Computed values

triclinic ZnAl2SeTe3 in P1 by vdW-DF-C09 → calculated band gap 1.68 eV
monoclinic TaNbCS2 in C2/m, constrained to the TaNbCSe2 lattice by HSE06+D3(BJ) → calculated band gap 0.00 eV
monoclinic Sr2CaPbTe4 in P2/m, [001] axis strained uniaxially by +1.5% by evGW0@r2SCAN → calculated band gap 3.00 eV
TaAlW2 in Fm-3m by DFT (LDA) → calculated band gap 0.00 eV
monoclinic Cs2ScInTe4 in C2 by hybrid DFT (HSE06) → calculated band gap 2.67 eV
rhombohedral SnSTe in R-3m, constrained to the TiSTe lattice by rev-vdW-DF2 → calculated band gap 0.00 eV
VCrB2 in Amm2, at 2.5 GPa by DFT (PBEsol) → calculated band gap 0.00 eV
NiCu4 in I4/m, -1.2% biaxial strain in the (001) plane by hybrid DFT (HSE06) → calculated band gap 0.00 eV [experiment: unstrained Cu0.8Ni0.2 (alloy): band gap 0 eV (metallic, no gap)]
cubic Ca3PBr3 in Pm-3m, [001] axis strained uniaxially by -0.5% by hybrid DFT (HSE06) → calculated band gap 2.49 eV
weberite-type La3TaO7 in Cmcm, [100] axis strained uniaxially by -0.5% by GW (G0W0@r2SCAN) → calculated band gap 5.38 eV [experiment: unstrained La3TaO7 (orthorhombic weberite, Cmcm): band gap 4.6 eV]
tetragonal ordered InP0.8Sb0.2 in I-4 by hybrid DFT (HSE06) → calculated band gap 1.07 eV
monoclinic Ca4PCl5 in C2/m, under uniaxial strain of +2% in the [100] direction, other dimensions fixed by DFT (r2SCAN) → calculated band gap 2.28 eV
Ga3AlP3N in R3m by DFT (PBEsol) (remark: doubtful: the gap is so narrow that the bands may be crossed or inverted) → calculated band gap 0.02 eV
tetragonal BaZrO3 in I4/mcm, [110], [001] shear strain component = +3% by r2SCAN+D3(BJ)-ATM → calculated band gap 3.66 eV [experiment: unstrained BaZrO3 (cubic perovskite, Pm-3m): band gap 4.8 eV (powder, UV-visible spectroscopy)]
rhombohedral Cu2TeBr6 in R-3, under uniaxial strain of +2.4% in the [1-100] direction, other dimensions fixed by HSE06+D3 → calculated band gap 2.44 eV
hexagonal Hf2N2Se in P6_3/mmc by DFT (PBEsol) → calculated band gap 0.53 eV
tetragonal MgAg4Zn2Ga in P4/mmm, constrained to the MgPd4Zn2Ga lattice by hybrid DFT (HSE06) → calculated band gap 0.00 eV
monoclinic Rb4HClBr2 in P2/m, [001] axis strained uniaxially by -1% by hybrid DFT (HSE06) → calculated band gap 4.49 eV
tetragonal TiNI in P4/nmm by HSE06+D3(BJ) → calculated band gap 1.21 eV
orthorhombic SbNbO4 in Cmc2_1 by HISS → calculated band gap 3.81 eV [experiment: SbNbO4 (Pna21): band gap 3.1 eV (powder)]
cubic NaBaAs in F-43m by hybrid DFT (HSE06) → calculated band gap 1.57 eV
trigonal TiAs2O6ClF in P3 by r2SCAN+rVV10 → calculated band gap 3.71 eV
tetragonal Nb3ZnPt4 in I4/mmm by DFT (r2SCAN) → calculated band gap 0.00 eV
monoclinic BaCaCu2AsP in C2/m by DFT (PBEsol) → calculated band gap 0.00 eV